First-principles data

| crystal | space group | case | measured | theory | remark | result |
|---|---|---|---|---|---|---|
| monoclinic MgB₂SeS₃ | Cm | +2.25% biaxial strain in (100), no Poisson relaxation | - | r2SCAN meta-GGA | - | E_strain 7.145 meV atom⁻¹; average in-plane normal stress (+ tensile, − compressive) 2.689 GPa |
| rhombohedral Zn₃Cd₄S₆Se | R3m | (0001) biaxial strain, ε = -1% | - | SevenNet-l3i5 (machine-learned potential) | - | E_strain 1.419 meV atom⁻¹; average in-plane normal stress (+ tensile, − compressive) -0.957 GPa |
| cubic Ag₆Mg₂B | Fm3̄m | at the lattice parameters of Mg₂Pt₆B | - | DFT (PBEsol) | - | electronic DOS in a window of about ±0.2 eV centered on the Fermi energy 0.237 states/eV per atom |
| CdPb3SeTe3 | R3m | - | - | SevenNet-l3i5 (machine-learned potential) | - | bulk modulus B 41 GPa |
| Ge4S3Se | P4/mmm | - | - | MACE-MPA-0 (machine-learned potential) | - | mean atomic volume 20.9 Å³/atom |
| tetragonal Ir₂HfSi₂ | I4/mmm | - | - | optB88-vdW | - | electronic DOS in a window of about ±0.2 eV centered on the Fermi energy 0.328 states/eV per atom |
| monoclinic LaAcK₂Se₄ | P2/m | at the lattice parameters of K₂AcLaS₄ | - | HSE06 hybrid DFT | - | theoretical lowest direct band-gap energy E_dir 2.973 eV |
| tetragonal ZnAuY₂ | P4/mmm | - | - | DFT (PBEsol) | - | lowest Γ-point phonon frequency excluding acoustic modes (imaginary reported as negative) 76.78 cm^-1 |
| tetragonal Al₄V₂Sc | I4/mmm | - | - | MS2 | - | theoretical E_gap 0.00 eV |
| MgLuNO | Pmma | - | - | r2SCAN+D3(BJ)-ATM | - | formation enthalpy -2.38 eV/atom |
| YSc2InN4 | Pmm2 | - | - | r2SCAN meta-GGA | - | mean atomic volume 12.6 Å³/atom |
| tetragonal Cu₂BeGeTe₄ | I4̄ | - | - | GW (G0W0 from r2SCAN) | - | theoretical E_gap 0.58 eV |
| MoTa2VC2 | Pm | - | - | r2SCAN meta-GGA | - | intrinsic resistivity at 300 K 23.1 uOhm cm |
| trigonal Mg₅CaAs₄ | P3̄m1 | - | - | HSEsol | - | theoretical E_gap 1.63 eV |
| rhombohedral TiSiC₂ | R3m | (0001) biaxial strain, ε = +2% | - | HISS | - | mean atomic volume 11.8 Å³/atom |
| tetragonal BiNa₂H | I4mm | - | - | DFT-LDA | - | reciprocal of the direction-averaged inverse hole effective mass 0.144 m_0 |
| TlSe-type In₀.₅Ga₀.₅Te | I4/mcm | (110) biaxial strain, ε = +1% | - | r2SCAN meta-GGA | - | E_strain 1.072 meV atom⁻¹; average in-plane normal stress (+ tensile, − compressive) 0.548 GPa |
| tetragonal Ir₄ScY₃ | P4/mmm | - | - | vdW-DF-cx | - | formation enthalpy -0.88 eV/atom |
| NbVAl6 | P4/mmm | - | - | r2SCAN+SOC | - | mean atomic volume 15.1 Å³/atom |
| NiZrGe half-Heusler | - | (001) biaxial strain, ε = -1.5% | - | DD-RSH-CAM | - | theoretical lowest direct band-gap energy E_dir 0.871 eV |
| SnSi11 | P3m1 | - | - | DFT (PBEsol) | - | bulk modulus B 87 GPa |
| tetragonal BeO | I4/m | - | BeO (bromellite (wurtzite type), P63mc): refractive index 1.719 (at 589 nm); BeO (wurtzite, P63mc): exciton binding energy 175 meV | HSE06+BSE | - | binding energy of the first direct exciton 0.783 eV; spectral position of the lowest-energy bright exciton 7.577 eV; refractive index at 589 nm including excitonic effects 1.700 |
| tetragonal In₂Zn₂NiPdTi₂ | P4̄m2 | - | - | r2SCAN meta-GGA | - | a 4.440 angstrom; c 6.371 angstrom; mass density 8.212 g/cm^3; mean distance to the closest neighbouring atom 2.713 angstrom |
| CaCuTeF | P4/nmm | - | - | PBEsol+D3(BJ) | - | formation enthalpy -1.90 eV/atom |
| tetragonal SrHfO3 | I4/mcm | -1.5% biaxial strain in the (110) plane | - | r2SCAN meta-GGA | without LO-TO splitting | highest Γ-point phonon frequency 864 cm^-1 |
| zinc-blende CdS | F4̄3m | - | volume 24.81 Å³/atom (diffraction) | DFT (PBEsol) | - | mean atomic volume 24.8 Å³/atom |
| hexagonal-diamond Ge | P63/mmc | - | highest zone-centre phonon 299 cm⁻¹ (4-layer polytype, powder, Raman) | r2SCAN meta-GGA | without LO-TO splitting | highest Γ-point phonon frequency 295 cm^-1 |
| cubic AlAuIrZr | F4̄3m | - | - | HSE12s | - | theoretical E_gap 0.00 eV |
| hexagonal CoTlCl₃ | P6₃/mmc | (101̄0) biaxial strain, ε = -2.4% | - | PBEsol+SOC | - | electronic DOS in a window of about ±0.2 eV centered on the Fermi energy 0.966 states/eV per atom; maximum local spin moment 2.341 μ_B; largest orbital moment magnitude on any atom 0.217 μ_B |
| tetragonal AgPtCd₂ | P4/mmm | at the lattice parameters of Mg₂PtAg | - | rev-vdW-DF2 | - | electronic DOS in a window of about ±0.2 eV centered on the Fermi energy 0.306 states/eV per atom; ⟨vF⟩ 10.12 10⁵ m/s |
| tetragonal Pt₃Ir₅ | P4/mmm | - | - | DFT-LDA | - | electronic DOS in a window of about ±0.2 eV centered on the Fermi energy 1.285 states/eV per atom |
| Sr2SeI2 | P-3m1 | - | - | vdW-DF2 | - | mean atomic volume 41.9 Å³/atom |